Simulation summary

Calculations on Mo2WRu4Co (C2/m, no. 12) (lattice fixed to that of Nb2WRu4Co) with r2SCAN meta-GGA yield a magnetic moment of 0.07 Bohr magnetons per atom.

With r2SCAN meta-GGA, we obtain for FeCo4Cu8 (C2/m, no. 12) (at 8 gigapascals) a magnetic moment of 0.78 Bohr magnetons per atom.

Calculations on Fe2Co9Pd (P3m1) with DFT-LDA yield a magnetic moment of 1.58 Bohr magnetons per atom.

Calculations on MoCo7 (P-6m2, no. 187) with r2SCAN meta-GGA (remark: doubtful) yield a magnetic moment of 1.21 Bohr magnetons per atom.

Calculations on AgSmSe2 (R-3m) with r2SCAN meta-GGA yield a magnetic moment of 1.26 Bohr magnetons per atom.

With r2SCAN+rVV10, we obtain for Pb3ZrTiRuO9 (Amm2, no. 38) (ε_biax = +2.4% in the (100) plane, all other strains zero) a magnetic moment of 0.13 Bohr magnetons per atom.

Calculations on TiVF6 (I4/mmm, no. 139) (lattice fixed to that of ZrVF6) with r2SCAN meta-GGA yield a magnetic moment of 0.00 Bohr magnetons per atom.

With rVV10, we obtain for MnIrO4 (P21) (on the lattice of MnCoO4) a magnetic moment of 0.35 Bohr magnetons per atom.

With r2SCAN meta-GGA, we obtain for Mn2Se3 (R-3c, no. 167) a magnetic moment of 0.00 Bohr magnetons per atom.

With vdW-DF-cx, we obtain for CaAu3Ni2 (P6/mmm, no. 191) a magnetic moment of 0.00 Bohr magnetons per atom.

Experiment gives Sr2FeMoO6 (double perovskite, I4/m) a saturation moment per atom of 0.3 μB (approximate, low temperature). Calculations on Sr2FeMoO6 (P4/mmm) (P4/mmm order with 67% unlike pairs) with HSE06 hybrid DFT (remark: doubtful) yield a magnetic moment of 0.40 Bohr magnetons per atom.

With DFT (PBEsol), we obtain for Sc2CrAg (P4/mmm, no. 123) a magnetic moment of 0.51 Bohr magnetons per atom.

Calculations on Ni7Ge (Pmm2, no. 25) with r2SCAN meta-GGA yield a magnetic moment of 0.42 Bohr magnetons per atom.

Experimentally, ZrCo2Sn (Fm-3m) has a saturation moment per atom of 0.4525 μB. With r2SCAN meta-GGA, we obtain for L21 ZrCo2Sn a magnetic moment of 0.50 Bohr magnetons per atom.

As measured, UPSe (I4/mmm) has a saturation moment per atom of 0.3433 μB (5 K, spontaneous moment from easy-axis magnetisation). Calculations on UPSe (P4/nmm, no. 129) with DFT (PBEsol) yield a magnetic moment of 0.70 Bohr magnetons per atom.

Calculations on Cr3Pt2Pd5 (P4/mmm, no. 123) with optPBE-vdW yield a magnetic moment of 0.21 Bohr magnetons per atom.

Calculations on Ba2MnMoO6 (Fm-3m, no. 225) (at 10 gigapascals) with SCAN yield a magnetic moment of 0.47 Bohr magnetons per atom.

Calculations on C15 PuAl2 with PBEsol+SOC (remark: not the ground state) yield a magnetic moment of 1.67 Bohr magnetons per atom.

With DFT-LDA, we obtain for SrCrO2 (P4/mmm, no. 123) (remark: not the ground state) a magnetic moment of 0.65 Bohr magnetons per atom.

In experiments on unstrained Ni (fcc, Fm-3m), the saturation moment per atom is 0.6 μB. With r2SCAN+SOC, we obtain for hcp Ni (P63/mmc) (+2.25% shear strain between [0001] and [1-100]) a magnetic moment of 0.70 Bohr magnetons per atom.

Calculations on AmAs (R-3m, no. 166) with SCAN+rVV10 (remark: not the ground state) yield a magnetic moment of 0.00 Bohr magnetons per atom.

Calculations on TiCoPtAl (F-43m, no. 216) with WC yield a magnetic moment of 0.42 Bohr magnetons per atom.

With r2SCAN meta-GGA, we obtain for Cr4Al11 (P-1, no. 2) ([100] axis strained uniaxially by +2.4%) a magnetic moment of 0.33 Bohr magnetons per atom.

With HLE17, we obtain for Sr3Cr2N8 (R-3m) (on the lattice of Sr3Cr2O8) a magnetic moment of 0.46 Bohr magnetons per atom.

Calculations on HfTiVSe6 (Cm, no. 8) (under uniaxial strain of +3% in the [010] direction, other dimensions fixed) with r2SCAN+D3(BJ) yield a magnetic moment of 0.14 Bohr magnetons per atom.

Calculations on CrPt4Ni3 (I4/mmm, no. 139) ([001] axis strained uniaxially by -1.2%) with TM yield a magnetic moment of 0.58 Bohr magnetons per atom.

Calculations on KNaMnH6 (P42/mmc, no. 131) with r2SCAN meta-GGA yield a magnetic moment of 0.33 Bohr magnetons per atom.

With MS-PBEl, we obtain for Co4Fe3Ni (P-4m2, no. 115) (at 12 gigapascals) a magnetic moment of 1.91 Bohr magnetons per atom.

With DFT (PBEsol), we obtain for Co4NiAl3 (P4mm) a magnetic moment of 0.61 Bohr magnetons per atom.

Calculations on Co4N (Pm-3m) (+2.25% biaxial strain in the (001) plane) with WC yield a magnetic moment of 1.25 Bohr magnetons per atom.

Calculations on VCoFe (P4/nmm) with DFT (PBEsol) yield a magnetic moment of 0.74 Bohr magnetons per atom.

Calculations on FeAlSn (I4mm, no. 107) with vdW-DF-cx yield a magnetic moment of 0.33 Bohr magnetons per atom.